Calculated properties

Sc2As (P4/nmm) / HSE / lowest optical phonon at the zone centre (negative if imaginary) 125.2 cm⁻¹
LiAgTaNbO6 (R3) / HSE / formation energy -2.3 eV/atom
Ag4AuSn (C2, #5), -1.2% uniaxial strain parallel to [001] / GGA-PBEsol / density of states within about 0.2 eV of the Fermi level 0.264 states/eV per atom / energy relative to the unstrained cell 0.800 meV/atom / uniaxial stress, positive in tension -1.211 GPa
Sn4PbS2Se3 (Imm2), at 2 GPa / GGA-PBEsol / calculated band gap 0.0 eV
Mn2OsSn (F-43m, #216) / HSE / formation energy 0.0 eV/atom
YGaAl2N4 (Pmm2), +2.4% uniaxial strain along [010] / r2SCAN+D3(BJ)-ATM / lowest optical phonon at the zone centre (negative if imaginary) 137.1 cm⁻¹ / mean electronic relative permittivity 5.427 / long-wavelength refractive index (mean over directions) 2.330
Rb2Te5 (C2/m, #12) / r²SCAN / bulk modulus 15 GPa
ordered Sn0.5Si0.5As (I-42d, #122) / r²SCAN / density of states within about 0.2 eV of the Fermi level 0.087 states/eV per atom
ordered Sr2Cd0.5Hg0.5As2 (Cm, #8) / PET-MAD-S 1.6 (machine-learned potential) / transverse speed of sound in a polycrystal 1.928 km/s / elastic Debye temperature 208.4 K
HfZrIr2As2 (P-4m2) / PBEsol+U (remark: doubtful: the gap is so narrow that the bands may be crossed or inverted) / calculated smallest direct gap 0.068 eV
LiMgBi (P6_3mc, #186) / PBE0 / calculated band gap 1.3 eV [experiment: LiMgBi (antifluorite type, F-43m): band gap = 0.4 eV]
InGa5BP7 (R3m, #160) / HSE / calculated band gap 0.7 eV
CdHg5Se2Te4 (C2, #5) / r²SCAN / volume 33 Å³/atom
Ti3Zn6SiGe2 (C2/m) / GGA-PBEsol / longitudinal speed of sound in a polycrystal 5.712 km/s / transverse speed of sound in a polycrystal 3.323 km/s / elastic Debye temperature 453.2 K
BaCaZnBiAs (Cmc2_1, #36) / MACE-MPA-0+D3(BJ) (machine-learned potential) / volume 29 Å³/atom
MgNbGa2 (P4/mmm) / PBEsol+DMFT / calculated band gap 0.0 eV
ordered BeZnS1.25Se0.75 (P3m1, #156) / HSE / calculated smallest direct gap 3.239 eV
TiPt2S3Se3 (P3m1), -4.5% biaxial strain in the (0001) plane / optB88-vdW / density of states within about 0.2 eV of the Fermi level 0.110 states/eV per atom / energy relative to the unstrained cell 43.37 meV/atom / mean in-plane stress, positive in tension -7.419 GPa
WRh7 (Fm-3m, #225) / GFN1-xTB (tight binding) / bulk modulus 215 GPa
CdInBiSe (R3m, #160) / r²SCAN / density 6.333 g/cm³ / mean distance to the nearest neighbour 2.738 Å / lattice constant a 4.591 Å / lattice constant c 22.20 Å / mean distance from the Bi site to its 4 nearest neighbours 2.858 Å
Ni5As (Cmmm, #65) / HSE (remark: doubtful) / volume 11 Å³/atom
Au4In2SnBi3Sb2 (I-42m, #121) / DFT-LDA (remark: doubtful: it includes the strain energy of another functional's geometry) / formation energy 0.0 eV/atom
SmIr2Ge2 (I4/mmm, #139) / MACE-MPA-0 (machine-learned potential) / elastic constant C44 60.32 GPa / Poisson's ratio (Hill average) 0.290 / longitudinal speed of sound in a polycrystal 4.341 km/s / transverse speed of sound in a polycrystal 2.361 km/s / elastic Debye temperature 298.4 K
ZrTeHBr (R3m, #160) / r2SCAN+D3(BJ) / formation energy -1.2 eV/atom
ordered Ga0.25Al0.75 (Cmmm, #65) / HSE / calculated band gap 0.0 eV
ordered Hg0.75Zn0.25Te (Pm, #6), -1.2% uniaxial strain parallel to [100] / r²SCAN / lowest optical phonon at the zone centre (negative if imaginary) 12.39 cm⁻¹
SrCaCdAsSb (Cmc2_1, #36) / HISS+SOC / calculated band gap 1.3 eV
Y2AuZn (Pm, #6) / r2SCAN+SOC (remark: doubtful: it includes the strain energy of another functional's geometry) / formation energy -0.7 eV/atom
Mn2FeSi (F-43m) / r²SCAN (remark: not the ground state; doubtful: the run may have ended in a false, metastable or unconverged electronic or spin state) / density 6.714 g/cm³ / mean distance to the nearest neighbour 2.497 Å / lattice constant a 5.766 Å / mean distance from the Fe site to its 8 nearest neighbours 2.497 Å [experiment: a = 5.672 Å (polycrystal, 295 K, X-ray diffraction)]
HfO2 (P4_2/nmc, #137), +1% uniaxial strain parallel to [110] / r²SCAN / volume 11 Å³/atom [experiment: unstrained HfO2 (P21/c): volume = 11.53 Å³/atom (diffraction)]
V3CrSe8 (P-3m1, #164) / HSE / magnetic moment 0.5 μB/atom
HfLu2Au (P4/mmm, #123) / WC+SOC / calculated band gap 0.0 eV